First-principles data

| Crystal | Space group | Case | measured | Functional | Remark | Result |
|---|---|---|---|---|---|---|
| BiSb3Se6 | Pm, #6 | - | - | HSE06+D3(BJ) | - | computed VBM–CBM gap 0.29 eV |
| Sr2MoWO8 | I-4, #82 | - | - | PET-OMat-S (machine-learned potential) | - | average κ_L at 300 K 2.023 W/(m K); basal-plane (⊥ c) lattice thermal conductivity at T = 300 K 2.189 W/(m K); lattice thermal conductivity parallel to c (300 K) 1.690 W/(m K); direction-averaged lattice contribution to the thermal conductivity at 300 K with every element isotopically pure 2.037 W/(m K) |
| GaIn2Sb3 | P3m1 | - | - | SCAN | - | electronic DOS in a window of about ±0.2 eV centered on the Fermi energy 0.037 states/eV per atom |
| CsKIn2Pb2 | P4mm, #99 | - | - | DFT-HSE06 | - | volume per atom 39.0 A^3/atom |
| Sr2CdBi2 | Cmc21, #36 | - | - | DFT-HSE06 | - | E_form -0.85 eV/atom |
| YNbO4 | I41/amd, #141 | - | - | r2SCAN+D3(BJ)-ATM | - | mean high-frequency relative permittivity 3.771; n_∞ (orientational average) 1.942; optical anisotropy Δn (n_e − n_o) 0.146 |
| Rb3SbF6 | R3, #146 | - | - | DFT-PBEsol | - | m_e* 1.97 mₑ |
| GaTaO4 | Cmmm, #65 | - | - | DFT-PBEsol | - | hole conductivity effective mass (directional harmonic mean) 1.749 mₑ; polycrystalline shear modulus in the Voigt-Reuss-Hill approximation 100.7 GPa; E_VRH 259.9 GPa; Poisson's ratio (Hill) 0.290; longitudinal sound velocity v_l (polycrystalline) 6.541 km/s |
| TiAlGe | P-62m, #189 | - | - | PET-OMat-S (machine-learned potential) | - | single-crystal elastic constant C44 31.56 GPa; Poisson's ratio (Hill) 0.372; longitudinal sound velocity v_l (polycrystalline) 5.488 km/s; transverse wave speed c_T in a polycrystalline solid 2.475 km/s; elastic Debye temperature θ_D 328.9 K |
| NiNb2O6 | C2/m | - | NiNb2O6 (columbite-type orthorhombic, Pbcn): band gap = 2.2 eV | DFT-HSE06 | - | computed VBM–CBM gap 4.22 eV |
| Ta5Rh | Cmmm, #65 | - | - | DFT-PBEsol | - | longitudinal sound velocity v_l (polycrystalline) 4.422 km/s; transverse wave speed c_T in a polycrystalline solid 2.102 km/s; elastic Debye temperature θ_D 274.6 K |
| 27R-SiC | R3m | +2% uniaxial strain along [0001], other dimensions held | unstrained SiC (3-layer polytype, F-43m): highest zone-centre phonon = 795 cm⁻¹ (Raman) | DFT-PBEsol | without LO-TO splitting | highest phonon wavenumber at q = 0 (without LO–TO splitting) 906 cm^-1 |
| MgTa2O6 | C2/m | - | MgTa2O6 (P42/mnm): refractive index = 2.07 (in the basal plane, direct focusing in a polarizing microscope) | DFT-PBEsol | - | min. optical phonon freq. at Γ (imag. as negative) -93.90 cm^-1; mean high-frequency relative permittivity 4.162; n_∞ (orientational average) 2.040 |
| Sc2SnSi3O11 | P1, #1 | - | - | SevenNet-l3i5+D3(BJ) (machine-learned potential) | without LO-TO splitting | highest phonon wavenumber at q = 0 (without LO–TO splitting) 1050 cm^-1 |
| NaCaP | P-62m | - | - | CAM-B3LYP | - | computed VBM–CBM gap 4.91 eV |
| Sc3Se2S | Immm | +2% uniaxial strain along [001] | - | DFT-r2SCAN | without LO-TO splitting | highest phonon wavenumber at q = 0 (without LO–TO splitting) 363 cm^-1 |
| CdZn3SeTeS2 | Amm2, #38 | - | - | Stillinger-Weber (force field) | - | B_0 76 GPa |
| Ag3BiS4 | I-42m | - | - | PBEsol+D3 | doubtful: it includes the strain energy of another functional's geometry | E_form -0.06 eV/atom |
| TaTiRu6 | P4/mmm, #123 | - | - | DFT-r2SCAN | - | volume per atom 14.3 A^3/atom |
| Ni2In | Fd-3m, #227 | - | Ni2In (P63/mmc): volume = 13.56 Å³/atom (diffraction) | DFT-r2SCAN | - | volume per atom 13.6 A^3/atom |
| MnAgGa | P63/mmc, #194 | - | - | DFT-PBEsol | - | min. optical phonon freq. at Γ (imag. as negative) 41.10 cm^-1 |
| Na4In2PSb | Amm2, #38 | - | - | HSE12s | - | volume per atom 26.5 A^3/atom |
| BaCaIr2Ge6 | Amm2, #38 | external pressure of 12 GPa | - | DFT (LDA) | - | electronic DOS in a window of about ±0.2 eV centered on the Fermi energy 0.332 states/eV per atom |
| LaCu2InO4 | P-3m1 | -3% biaxial strain in the (0001) plane | - | HISS+SOC | - | computed minimum direct band gap 3.654 eV; strain-induced change in total energy 17.08 meV per atom; average in-plane stress (tensile positive) -5.924 GPa |
| bcc Rh | - | - | Rh (Fm-3m): volume = 13.75 Å³/atom (diffraction) | MEAM (force field) | - | volume per atom 14.4 A^3/atom |
| GaS | R3m, #160 | under biaxial strain of -1.5% in the (0001) plane | unstrained GaS (hexagonal layered, P63/mmc): smallest direct gap = 3.1 eV | HSE06+D3(BJ) | - | computed minimum direct band gap 3.183 eV |
| CrCuSe4 | P2/m | - | - | DFT-HSE06 | - | net spin moment 0.00 μB per atom |
| CaF2-type CrO2 | - | - | CrO2 (P42/mnm): saturation moment per atom = 0.677 μB (0 K) | WC | - | net spin moment 0.67 μB per atom |
| MoRh3Ga2 | P4/mmm | - | - | DFT-r2SCAN | - | volume per atom 13.8 A^3/atom |
| RbMgAuSe2 | Cmme, #67 | - | - | PET-OMAD-S (machine-learned potential) | - | volume per atom 27.4 A^3/atom |
| Y2In2Se5S | Cm, #8 | uniaxial strain ε = -1.5% along [001] | - | PET-OMat-S+D3(BJ) (machine-learned potential) | - | volume per atom 27.6 A^3/atom |
| MnRu2Bi | Fm-3m, #225 | - | - | SevenNet-0 (machine-learned potential) | without LO-TO splitting | highest phonon wavenumber at q = 0 (without LO–TO splitting) 176 cm^-1 |